Calculated properties

With GGA-PBEsol, we obtain for MgCaO2 in Pmmn a Debye temperature from elastic constants of 740.3 K.

Calculations on Hf2PdSi2 in Immm with HSE yield a Debye temperature from elastic constants of 406.8 K.

Calculations on Hg1 Mg3 S4 in Cmmm, orthorhombic with PBEsol+D3(BJ) yield a Debye temperature from elastic constants of 393.4 K.

Calculations on Ga2 Mo1 Ti2 in C2/m, monoclinic with HSE (remark: doubtful: it relaxed to a cell whose proportions differ from the given one's by over 8%) yield a Debye temperature from elastic constants of 418.8 K.

With GGA-PBEsol, we obtain for As1 Bi4 Ga3 In2 in Imm2, orthorhombic a Debye temperature from elastic constants of 166.9 K.

Calculations on Mg1 N2 Ta1 in R-3m, rhombohedral with GGA-PBEsol yield a Debye temperature from elastic constants of 625.3 K.

As measured, FeAs2 (Pnnm) at ambient pressure has a Debye temperature of 510 K (single crystal, calorimetric, specific heat). Calculations on iron diarsenide (FeAs2) in Pnnm, orthorhombic (under an applied pressure of 4 GPa) with r²SCAN yield a Debye temperature from elastic constants of 558.2 K.

Calculations on Ag1 Li1 S4 Sc2 in I-4, tetragonal with GGA-PBEsol yield a Debye temperature from elastic constants of 211.4 K.

With HSE, we obtain for Be4 Mg2 S3 Se3 in P3m1, trigonal a Debye temperature from elastic constants of 421.6 K.

Calculations on In4 P3 Sb1 in Pmm2, orthorhombic with GGA-PBEsol yield a Debye temperature from elastic constants of 259.4 K.

With GGA-PBEsol, we obtain for As1 Nb1 P1 Ta1 in Pmm2, orthorhombic a Debye temperature from elastic constants of 444.4 K.

With GGA-PBEsol, we obtain for C3 Cr2 Ti2 in C2/m, monoclinic a Debye temperature from elastic constants of 756.7 K.